## fcc cobalt
LDA results
magnetization M: 1.59 μB per atom
measured: saturation moment per atom 1.7 μB (close-packed cubic)

## fcc nickel
PBE results
magnetization M: 0.68 μB per atom
measured: saturation moment per atom 0.6 μB (bulk value)

## MoCo2 (space group Fd-3m, cubic), on the lattice of TiCo2
PBE results
remark: doubtful
magnetization M: 0.64 μB per atom

## Sc2Fe3Ga (space group P6_3/mmc, hexagonal)
revTPSS results
magnetization M: 0.72 μB per atom

## Cr2PCl (space group P4mm, tetragonal)
rev-vdW-DF2 results
magnetization M: 0.00 μB per atom

## Fe3Ni4Pt (space group I4/mmm)
PBEsol results
magnetization M: 1.37 μB per atom

## Rb3KCr2O5 (space group C2/c)
r2SCAN results
magnetization M: 0.00 μB per atom

## Eu3CeO4 (space group Amm2), at 15 GPa
HSE06 results
magnetization M: 2.87 μB per atom

## Cr2AlVSe6 (space group R3, rhombohedral)
rSCAN results
magnetization M: 0.80 μB per atom

## LuFeTe3 (space group Pm-3m), on the lattice of LaFeTe3
PBE results
remark: doubtful
magnetization M: 0.59 μB per atom

## Ca2V2CrO8 (space group C2/m, monoclinic)
PBE+U results
magnetization M: 0.31 μB per atom

## TaV4Al3 (space group I4/mcm)
PBE results
magnetization M: 0.00 μB per atom

## TiFePtNi (space group Pmmm, orthorhombic)
PBE results
magnetization M: 0.46 μB per atom

## TiTaCr2N4 (space group P2/m), at 2.5 GPa
MS2 results
remark: doubtful
magnetization M: 0.42 μB per atom

## Mn2AgTe4 (space group Fd-3m, cubic)
PBE results
magnetization M: 0.99 μB per atom

## Mn4BiB3O10 (space group Cm, monoclinic)
r2SCAN results
magnetization M: 0.00 μB per atom

## VPtTe4 (space group P2/m, monoclinic), +2.25% shear strain between [100] and [010]
PBE+D3(BJ) results
magnetization M: 0.27 μB per atom

## RuCu2 (space group Fm-3m, cubic)
LAK results
magnetization M: 0.68 μB per atom

## Mn4GaAlB4 (space group C2/m, monoclinic)
r2SCAN results
magnetization M: 0.91 μB per atom

## IrCo2Ni (space group P3m1, trigonal)
PBE results
magnetization M: 1.07 μB per atom

## iron(II) iodide, freestanding sheet
PW91 results
magnetization M: 1.33 μB per atom

## MnFePd3Co3 (space group Amm2)
optB88-vdW results
magnetization M: 1.53 μB per atom

## GdYN2 (space group P4/mmm, tetragonal)
PBEsol results
magnetization M: 1.75 μB per atom

## Ni3Cu4 (space group I4/mmm, tetragonal)
LDA (VWN) results
magnetization M: 0.10 μB per atom

## VSnS4 (space group Cmmm, orthorhombic), at 2 GPa
PBEsol results
magnetization M: 0.17 μB per atom

## PbCaFeTaO6 (space group F-43m)
PBE results
magnetization M: 0.50 μB per atom

## HfNbTi2O8 (space group P422), -1.6% biaxial strain in the (100) plane
PBEsol results
magnetization M: 0.08 μB per atom

## Heusler Ni2MnSn (space group Fm-3m, cubic)
WC results
magnetization M: 1.01 μB per atom
measured: saturation moment per atom 0.97 μB (low-temperature magnetization)

## PbAl2TiO6 (space group P-3m1, trigonal)
LAK results
magnetization M: 0.02 μB per atom

## MnAg (space group Pm-3m, cubic)
r2SCAN+rVV10 results
remark: not the ground state
magnetization M: 2.15 μB per atom

## triiron silicide (space group Fm-3m, cubic), at 5 GPa
PBEsol results
magnetization M: 1.14 μB per atom
measured: Fe3Si (Fm-3m) at ambient pressure: saturation moment per atom 1.2 μB (saturation magnetization)

## CoBr2, sheet, +2.4% uniaxial strain along a shortest lattice vector, other dimensions held
optB88-vdW results
magnetization M: 0.99 μB per atom